Calculated properties

formula & space group & system & theory & calculated energy band gap [eV] & experiment \\
\hline
TlCs2Sb & P21/m & - & HSE06 & 0.85 & - \\
monoclinic Co2NiSe4 & - & - & r2SCAN & 0.00 & - \\
BiCaLi & Pnma & (010)-oriented surface, 11.7 Å slab & HSE06 & 0.87 & - \\
AlNiCo2 & I-4m2 & (100)-oriented surface, 9.1 Å slab & HSE06 & 0.00 & - \\
GaPd4Y5 & P4/mmm & - & PBEsol & 0.00 & - \\
Ga6InN4Sb3 & Cm & - & LDA & 0.00 & - \\
CdSn4Te5 & I4/mmm & (001) surface, 15.5 Å film & r2SCAN & 0.00 & - \\
WTi2SiC4 & P3m1 & - & HSE06 & 0.00 & - \\
MnCoGe & P63/mmc & - & HISS & 0.00 & - \\
AgAl8 & I4/mmm & (100) surface, 12.8 Å film & PBEsol & 0.00 & - \\
beryllium oxide (BeO) & P63/m & - & r2SCAN & 7.04 & BeO (wurtzite, P63mc): band gap = 10.6 eV \\
Rb2GeClBr3 & Immm & (100)-oriented surface, 10.3 Å slab & HSE06 & 2.21 & - \\
Ru4TaTi3 & P4/mmm & (110)-oriented surface, 10.9 Å slab & BEEF-vdW & 0.00 & - \\
InRh2Fe & Fm-3m & - & PBEsol+DMFT & 0.00 & - \\
Li2RbCsSiO4 & P-1 & - & HSE06 & 5.90 & - \\
Mg5CaAs4 & P-3m1 & (11-20)-oriented surface, 8.6 Å slab & HISS & 1.80 & - \\
InLiSi2O6 & C2/c & - & mBEEF & 4.69 & - \\
Hf4GaGeC2 & P-6m2 & - & r2SCAN+rVV10 & 0.00 & - \\
CrMo2VN4 & P3m1 & - & HSE06 & 0.00 & - \\
CuIr4RuW2 & P3m1 & (11-20)-oriented surface, 6.8 Å slab & SG4 & 0.00 & - \\
YAgAl & P-6m2 & (11-20) surface, 9.1 Å film & HSE12s & 0.00 & - \\
Cs2NaVO4 & P21/m & (010) surface, 9.2 Å film & r2SCAN+D3(BJ) & 3.99 & - \\
Rh5V & - & (010)-oriented film, thickness ≈ 11 Å, Pd substituted for the outermost Rh & r2SCAN & 0.00 & - \\
radium oxide (RaO) & P63/mmc & - & HSE06 & 3.33 & - \\
Co2Ni3Al2 & C2/m & (110) surface, 9.8 Å film & HSE06 & 0.00 & - \\
L12 InAg3 & - & (111)-oriented surface, 4.8 Å slab & r2SCAN & 0.00 & - \\
ZnTi3 & Pm-3m & - & SG4 & 0.00 & - \\
InBi2S4Cl & C2/m & (010)-oriented surface, 9.7 Å slab & r2SCAN+rVV10 & 1.81 & - \\
PtSnSe & - & (100) film, about 9 Å thick, with Ge for the outermost Sn & HISS & 0.51 & - \\
silicon (Si) & Ia-3 & - & LDA & 0.00 & band gap = 0.03 eV (far-infrared transmission) \\
SnTi8GeN4O2 & Imm2 & - & HSE06 & 0.00 & - \\
Po2Bi2S & R-3m & sheet, 2 layers & HSEsol & 0.68 & - \\